Formula; Symmetry; System; Theory; Theoretical energy gap [eV]; lab value
Pt4HgCu5; P4/mmm; -; MN12-SX; 0.00; -
Y2NbVO8; I-4m2, no. 119; +1% biaxial strain in the (110) plane; hybrid DFT (HSE06); 5.00; -
CsOsF6; R-3m, no. 166; -; rSCAN; 2.44; -
W5V3; Cmmm, no. 65; -; LAK; 0.00; -
Mo3VS8; P-6m2; -; DFT (PBEsol); 0.00; -
InGaZnO4; R3m; -3% biaxial strain in the (11-20) plane; hybrid DFT (HSE06); 3.06; unstrained InGaZnO4 (R-3m): band gap = 3.27 eV (powder, optical gap)
CuH4WNTe4; I-4, no. 82; -; TPSSh; 1.20; -
ZrPtSnSe6; P3m1, no. 156; -; DFT-LDA; 0.00; -
SrAg2Pd; Cmcm, no. 63; -; DFT (PBEsol); 0.00; -
CoGaO3; P63/mmc, no. 194; -; SCAN; 2.15; -
Eu2H3Cl; P-3m1, no. 164; +2.4% biaxial strain in the (0001) plane, other dimensions held; hybrid DFT (HSE06); 1.45; -
AuAgBr5; C2/m, no. 12; -1.6% biaxial strain in the (100) plane; rev-vdW-DF2; 0.00; -
HfTa4W5; P4/mmm, no. 123; +3.6% shear strain between [100] and [001]; MS-B86bl; 0.00; -
C14H12O8S4; P-1, no. 2; +3.6% uniaxial strain along [100]; TASK; 1.17; -
La4Co2Cu; R-3m, no. 166; -; WC; 0.00; -
HfZrO4; Pm, no. 6; -; HSEsol; 5.21; -
Pd5PbAs; P4/mmm, no. 123; -2.4% biaxial strain in the (001) plane; OFR2; 0.00; -
FeIr7; Fm-3m, no. 225; -; DFT (r2SCAN); 0.00; -
Ga4NP2Sb; Pm, no. 6; -; DFT-LDA; 0.00; -
massicot (PbO); -; +1.6% uniaxial strain along [001]; HSE06+D3; 3.04; unstrained PbO (massicot, Pbcm): band gap = 2.8 eV
Sc3RhCo2; I4/mmm, no. 139; I4/mmm order with 67% unlike pairs; DFT (r2SCAN); 0.00; -
Ti3HfO; Pm-3m; -; hybrid DFT (HSE06); 0.00; -
CaCu3PdZn2; Fmm2, no. 42; +1.6% biaxial strain in the (001) plane; DFT (PBEsol); 0.00; -
BaPd2AsSb; I4/mmm, no. 139; -; DFT (PBEsol); 0.00; -